1. triclinic bismuth orthotantalate, nickel atom occupying a tantalum lattice site (site 1 of 2), 1 of 4 replaced: B1WC calculated maximum bandgap in the neighbourhood of the Fermi energy 1.894 eV, calculated highest occupied to lowest unoccupied eigenvalue gap 1.036 eV, net magnetic moment of the simulation cell (spin only) 1 Bohr magnetons, largest on-site spin moment 0.279 Bohr magnetons; vs experiment: undoped BiTaO4 (P-1): band gap 2.77 eV (powder, UV-visible diffuse reflectance)
2. mercuric molybdate (C2/c): HSE06 calculated maximum bandgap in the neighbourhood of the Fermi energy 3.477 eV, calculated highest occupied to lowest unoccupied eigenvalue gap 3.477 eV
3. wolframite-type magnesium molybdate, germanium atom occupying an oxygen lattice site (next to 1 Mg and 2 Mo), 1 of 16 replaced: vdW-DF-cx (remark: doubtful) calculated maximum bandgap in the neighbourhood of the Fermi energy 1.054 eV; vs experiment: undoped MgMoO4 (C2/m): band gap 4.97 eV (single crystal, optical absorption edge)
4. tetragonal barium molybdate(VI), cerium atom occupying a barium lattice site, 1 of 4 replaced: PBEsol+SOC calculated maximum bandgap in the neighbourhood of the Fermi energy 3.486 eV, calculated highest occupied to lowest unoccupied eigenvalue gap 0.000 eV; vs experiment: undoped BaMoO4 (scheelite, I41/a): optical gap 4.47 eV (powder, ball-milled 30 min at 850 rpm, crystallite size 27 nm, UV-Vis absorption)
5. B4GaP4Sb (I-4), neutral vacancy on the antimony sublattice, 40-atom supercell: DD-r2SCANH (remark: doubtful: the moment doesn't fit the electron count, so bands are partly filled on this k-mesh) calculated maximum bandgap in the neighbourhood of the Fermi energy 0.414 eV, calculated highest occupied to lowest unoccupied eigenvalue gap 0.000 eV, net magnetic moment of the simulation cell (spin only) 0.748 Bohr magnetons, largest on-site spin moment 0.071 Bohr magnetons
6. In4MgO8Zn (R3m), cadmium atom occupying an indium lattice site (4-fold site), 12.5% Cd doping: HSE06 calculated maximum bandgap in the neighbourhood of the Fermi energy 2.377 eV, calculated highest occupied to lowest unoccupied eigenvalue gap 0.304 eV, net magnetic moment of the simulation cell (spin only) 1 Bohr magnetons, largest on-site spin moment 0.244 Bohr magnetons
7. B1 lead monotelluride, neutral vacancy on the lead sublattice, 32-atom supercell: LDA (remark: doubtful: the moment doesn't fit the electron count, so bands are partly filled on this k-mesh) calculated maximum bandgap in the neighbourhood of the Fermi energy 0.632 eV, calculated highest occupied to lowest unoccupied eigenvalue gap 0.000 eV; vs experiment: undoped PbTe (Fm-3m): band gap 0.29 eV (bulk)
8. Al6AsSb5 (Cm): LDA calculated maximum bandgap in the neighbourhood of the Fermi energy 0.773 eV, calculated highest occupied to lowest unoccupied eigenvalue gap 0.773 eV
9. Cd4HgSe8Zn3 (Cm): HSE06 calculated maximum bandgap in the neighbourhood of the Fermi energy 1.352 eV, calculated highest occupied to lowest unoccupied eigenvalue gap 1.352 eV
10. potassium chromium disulfide (R3m), neutral vacancy on the sulfur sublattice (site 2 of 2), 28-atom supercell: HSE06 (remark: doubtful) calculated maximum bandgap in the neighbourhood of the Fermi energy 0.892 eV
11. Fr2H4Pt (I4/mmm), neutral vacancy on the francium sublattice, 28-atom supercell: r2SCAN+rVV10 calculated maximum bandgap in the neighbourhood of the Fermi energy 2.596 eV, calculated highest occupied to lowest unoccupied eigenvalue gap 0.000 eV
12. Pb2SeTe (C2/m): HSE06 calculated maximum bandgap in the neighbourhood of the Fermi energy 1.002 eV, calculated highest occupied to lowest unoccupied eigenvalue gap 1.002 eV; vs experiment: PbSe0.5Te0.5 (alloy, Fm-3m): band gap 0.3 eV (300 K, optical gap)
13. delafossite ScCuO2 (R-3m), Mo substituting for Sc, 1 in 7: DD-PBE0 calculated maximum bandgap in the neighbourhood of the Fermi energy 2.640 eV, calculated highest occupied to lowest unoccupied eigenvalue gap 2.640 eV; vs experiment: undoped ScCuO2 (3-layer polytype, R-3m): optical gap 3.88 eV (powder, UV-vis absorption spectra)
14. ClSbSe (P21/m): r2SCAN+D3(BJ) (remark: doubtful: it relaxed to a cell whose proportions differ from the given one's by over 8%) calculated maximum bandgap in the neighbourhood of the Fermi energy 1.123 eV, calculated highest occupied to lowest unoccupied eigenvalue gap 1.123 eV
15. Ga3Al3P5As (P2): r2SCAN calculated maximum bandgap in the neighbourhood of the Fermi energy 1.794 eV, calculated highest occupied to lowest unoccupied eigenvalue gap 1.794 eV
16. As6BGa4In (P-4m2), aluminum atom occupying an indium lattice site, 1 of 4 replaced: r2SCAN calculated maximum bandgap in the neighbourhood of the Fermi energy 0.638 eV, calculated highest occupied to lowest unoccupied eigenvalue gap 0.638 eV